{"formula": "Nb₃Mo₇", "sg": "P4/mmm, tetragonal", "xc": "r²SCAN", "shear modulus [GPa]": 106, "Young modulus [GPa]": 277}
{"formula": "HoMoO₄Cl", "sg": "C2/m, monoclinic", "xc": "HSE", "remark": "4f levels left out", "theoretical electronic band gap [eV]": 3.8}
{"formula": "Pd₆S", "sg": "P2₁/c, monoclinic", "case": "(010) face", "xc": "r²SCAN", "work function [eV]": 5.3}
{"formula": "Ba2In2O5", "sg": "Ima2", "xc": "the study of doping limits (r2SCAN, against HSE06's band edges)", "n-type Fermi-level pinning position below the conduction band edge [eV]": -0.33, "p-type Fermi level limit above Ev [eV]": 0.23, "min(n-type doping limit below CBM, p-type doping limit above VBM) [eV]": -0.33}
{"formula": "HfW17Se36", "sg": "P-6m2", "xc": "r2SCAN+rVV10", "formation energy from the elements [eV per atom]": -0.6}
{"formula": "Li₂CaSiO₄ (lithium calcium silicate)", "sg": "I4̄2m, tetragonal", "xc": "a calculation of effective masses (r2SCAN on HSE06's structure, without spin-orbit coupling)", "energy separation to the next band at the valence band maximum [eV]": 0.25}
{"formula": "β-lithium stannate", "xc": "the study of doping limits (r2SCAN, against HSE06's band edges)", "n-type Fermi-level pinning position below the conduction band edge [eV]": 0.81}
{"formula": "MnNi4Zn3", "sg": "I4/mmm", "case": "(101) surface", "xc": "r²SCAN", "non-dissociative H₂S adsorption energy with the r2SCAN functional [eV]": -0.45}
{"formula": "IrO₃ (iridium trioxide)", "sg": "R3̄c, rhombohedral", "xc": "GGA-PBEsol", "mean atomic volume [Å³/atom]": 11}
{"formula": "LiBaSb", "sg": "P4/nmm", "lab value": "LiBaSb (P63/mmc): volume 31.22 Å³/atom (293 K, diffraction)", "xc": "r²SCAN", "mean atomic volume [Å³/atom]": 31}
{"formula": "MnPd₂", "sg": "Pnma, orthorhombic", "case": "(001) face", "xc": "r²SCAN", "surface energy per unit area [J m-2]": 1.8}
{"formula": "AlTaO₄ (aluminum tantalate)", "sg": "Pbcn, orthorhombic", "case": "Ta-site vacancy", "xc": "the study of a defect (r2SCAN, against HSE06's band edges)", "defect formation enthalpy at mid-gap EF under the growth conditions most favourable to the defect [eV]": 6.94, "formation energy of the defect on its preferred site (Fermi level at midgap, most favourable chemical potentials) [eV]": 6.94}